Experimentally, HfB2 (P6/mmm) has a volume of 9.90 Å³/atom (diffraction). At the MACE-MPA-0 (machine-learned potential) level, hexagonal HfB$_2$ shows a volume of 10.0 Å^3/atom. According to PET-OMat-S (machine-learned potential), AgCu3 in Imma has a formation energy of 0.07 eV per atom. At the DFT (PBEsol) level, an In$_\text{Pb}$ center (site 1 of 2) in Pb$_2$ZrNbO$_6$ in R3m (1 out of 8) shows a mean density of states in a window of roughly ±0.4 eV centred on E$_F$ of 0.303 states/eV per atom. At the DFT (r2SCAN) level, a Se$_\text{O}$ center in TeO$_3$ in R-3c (1 out of 24) shows a unit-cell parameter a of 5.027 Å, a c of 13.26 Å, an average of the 2 shortest interatomic distances from the doping site of 2.404 Å and a ΔV/V (per-atom volumes) of 5.307 %. According to MACE-MPA-0 (machine-learned potential), a Mg$_\text{Sn}$ center in D019 Ti$_3$Sn in P6$_3$/mmc (1 out of 6) has a substitution energy of 1.92 eV. At the DFT (PBEsol) level, the (010) face of PrAsTe in Pnma (4.1 Å thick) shows a surface energy of 0.79 J/m^2. According to DFT (r2SCAN), a C$_\text{i}^{0}$ center in KBC$_4$N$_4$ in I4$_1$/a (40 atoms/cell) has a calculated max. energy gap near E$_F$ of 2.812 eV and a calculated energy separation between the highest filled and lowest empty states of 2.812 eV. At the hybrid DFT (HSE06) level, chalcopyrite CuBSe2 in I-42d shows a formation energy of -0.24 eV per atom. According to PET-MAD-S 1.6 (machine-learned potential), LiB$_6$C in Amm2 has a Hill shear modulus of 163.5 GPa, a polycrystalline Young's modulus (Hill) of 371.3 GPa, a ν$_H$ of 0.135, a longitudinal sound speed in the polycrystalline material of 12.86 km/s, a transverse acoustic velocity v$_T$ in polycrystalline form of 8.351 km/s and a θ$_D$ from the mean sound velocity of 1398 K. At the DFT (PBEsol) level, the (100) face of CaMnRuGe$_2$ in I-4m2 (8.0 Å thick) shows a mean density of states in a window of roughly ±0.2 eV centred on E$_F$ of 0.597 states/eV per atom, a spin polarisation of the electronic states near the Fermi level of -21.96 % and a maximum spin magnetic moment on a single atom of 3.274 μB. At the rVV10 level, a Cr$_\text{V}$ center (next to 4 Se and 2 Te) in Mo$_2$V$_2$Se$_7$Te in Cm (1 out of 4) shows a mean density of states in a window of roughly ±0.4 eV centred on E$_F$ of 0.318 states/eV per atom, a spin polarisation of the electronic states near the Fermi level of -33.38 %, a total spin moment per cell of 2.761 μB and a maximum spin magnetic moment on a single atom of 1.605 μB. At the DFT (PBEsol) level, a S$_\text{As}$ center in zinc-blende InAs in F-43m (1 out of 16) (remark: doubtful) shows a substitution energy of -0.39 eV.